Formula  Symmetry  System  Method  Bulk modulus [GPa]  experiment
Ga3AlSb4  P-4m2  -  PET-OMAD-S (machine-learned potential)  48  -
PtAl₃  P6̄m2  -  PET-OMAD-S (machine-learned potential)  105  -
cubic perovskite CsCaF₃  Pm3̄m  -  PET-OMAD-S (machine-learned potential)  53  bulk modulus = 50.9 GPa (from measured elastic constants)
Rb  Im-3m  -  DFT-LDA  4  bulk modulus = 2.6 GPa (cubic, 298 K)
TaW2N3  P-6m2  -  PET-MAD-S 1.6 (machine-learned potential)  305  -
monoclinic ZrO₂  -  at 12 GPa  PET-OMAD-S (machine-learned potential)  180  ZrO2 (P21/c): bulk modulus = 159 GPa (powder, 298 K, synchrotron X-ray diffraction under hydrostatic pressure)
In2PAs  P-4m2  -  PET-OMAD-S (machine-learned potential)  59  -
C  Fd3̄m  -  DFT (PBEsol)  451  bulk modulus = 443 GPa (diamond)
C40 NbSi₂  -  -  DFT (PBEsol)  188  bulk modulus = 191.5 GPa (single crystal, resonant ultrasound spectroscopy)
TiNb₃C₄  Pm3̄m  -  DFT (PBEsol)  310  -
galena (PbS)  Fm3̄m  -  PET-OMAD-S (machine-learned potential)  53  bulk modulus = 62.2 GPa (galena, single crystal, 298 K, from single-crystal elastic constants)
β1-NiZn  -  -  DFT (PBE)  150  -
Li₂AuIn  F4̄3m  -  DFT (PBEsol)  63  -
NbMoRuC  P6̄m2  -  DFT (PBEsol)  277  -
AlBAs2  P-4m2  +1% biaxial strain in the (001) plane  DFT (PBEsol)  91  -
In3PAsSb  Imm2  -  PET-OMAD-S (machine-learned potential)  52  -